{"compound": "Ca₂ZnN₂", "space_group": "I4/mmm", "method": "a fit to the RPA's screening (on r²SCAN's bands)", "screening wave vector [Å⁻¹]": 1.32}
{"compound": "Ti₂Fe₃Be", "space_group": "P6₃/mmc", "method": "r2SCAN", "volume [A^3/atom]": 12.3}
{"compound": "inverse spinel CuFe2O4", "space_group": "Imma", "method": "r2SCAN", "largest site-resolved magnetic moment [Bohr magnetons]": 3.97, "volume magnetization μ0M [T]": 1.71, "observed": "CuFe2O4 (tetragonal spinel, I41/amd): saturation magnetisation 0.17 T (298 K, slow cooled)"}
{"compound": "RhH2", "space_group": "Fm-3m", "method": "r²SCANh", "calculated bandgap [eV]": 0.00}
{"compound": "YFeN₂", "space_group": "Pnma", "method": "the learned potential PET-OMATPES, at its own relaxed structure and not DFT's", "MLIP-relaxed volume [A^3/atom]": 11.47, "E_f (MLIP energies, MLIP-relaxed geometries) [eV per atom]": -0.953, "energy relative to competing phases from a machine-learning potential at its own optimized geometries [meV per atom]": 40}
{"compound": "Rb₂K₄O₃", "space_group": "Immm", "method": "r2SCAN", "formation energy from the elements [eV per atom]": -1.12}
{"compound": "K2NaAlF6", "space_group": "Fm-3m", "method": "PBEsol, quasi-harmonic to first order", "PBEsol coefficient of linear thermal expansion (CLTE) at 300 K, averaged over the three axes [10⁻⁶/K]": 31.9, "GGA-PBEsol mean Grüneisen coefficient at 300 K": 1.66, "αV BT (300 K, PBEsol) [MPa/K]": 4.34}
{"compound": "LiNi4O4F", "space_group": "P4/nmm", "system": "element: Li", "method": "r²SCAN+U", "energy above hull after full Li removal [meV per atom]": 240}
{"compound": "MnZn2As2", "space_group": "P-3m1", "method": "HSE06", "calculated bandgap [eV]": 0.46}
{"compound": "Ca₂V₂O₇", "space_group": "C2/m", "method": "r2SCAN", "formation energy from the elements [eV per atom]": -3.02, "observed": "Ca2V2O7 (P-1): formation enthalpy -3083 kJ/mol, or -2.905 eV/atom (298 K, Kubaschewski's thermochemical tables)"}
{"compound": "Li3TeI", "space_group": "P21/m", "method": "r²SCAN+rVV10", "volume [A^3/atom]": 27.0}
{"compound": "NaTaN₂", "space_group": "R3̄m", "method": "r²SCAN+rVV10", "magnetic moment per atom [Bohr magnetons per atom]": 0.00}
{"compound": "MnTa₃O₆", "space_group": "Immm", "method": "PBE", "magnetic moment per atom [Bohr magnetons per atom]": 0.00}
{"compound": "TlBiInF₇", "space_group": "Cm", "method": "r²SCAN+rVV10", "magnetic moment per atom [Bohr magnetons per atom]": 0.00}
{"compound": "Ba₈Sr₄Au₃", "space_group": "P3̄m1", "method": "r2SCAN", "formation energy from the elements [eV per atom]": -0.32}
{"compound": "VO", "space_group": "C2/m", "method": "r2SCAN", "calculated minimum direct band gap [eV]": 1.37}
{"compound": "cubic Mg₂Sn", "method": "PBE", "volume [A^3/atom]": 26.4, "observed": "volume 25.73 Å³/atom (diffraction)"}
{"compound": "MoSeBr3", "space_group": "C2/m", "method": "r²SCAN+rVV10", "magnetic moment per atom [Bohr magnetons per atom]": 0.00}
{"compound": "ScSeCl", "space_group": "Pmmn", "method": "r²SCAN+rVV10", "ρ [g cm⁻³]": 3.58, "decomposition energy ΔEd (compound minus competing phases) [meV per atom]": 13, "atomisation energy per atom [eV per atom]": 4.94}
{"compound": "LiNbO3-type LiReO₃", "method": "r2SCAN", "formation energy from the elements [eV per atom]": -1.87}
{"compound": "FeTaO₄", "space_group": "P2/c", "method": "r²SCAN+U", "volume [A^3/atom]": 10.9}
{"compound": "Rb₂FeCl₅", "space_group": "Cm", "method": "r²SCAN+U+rVV10", "volume [A^3/atom]": 29.5}
{"compound": "K₂ScInSe₄", "space_group": "P2/m", "method": "r²SCAN+rVV10", "ρ [g cm⁻³]": 4.33, "decomposition energy ΔEd (compound minus competing phases) [meV per atom]": 55, "atomisation energy per atom [eV per atom]": 3.88}
{"compound": "CrMn₂C₂", "space_group": "Pnma", "method": "PBE", "calculated bandgap [eV]": 0.00}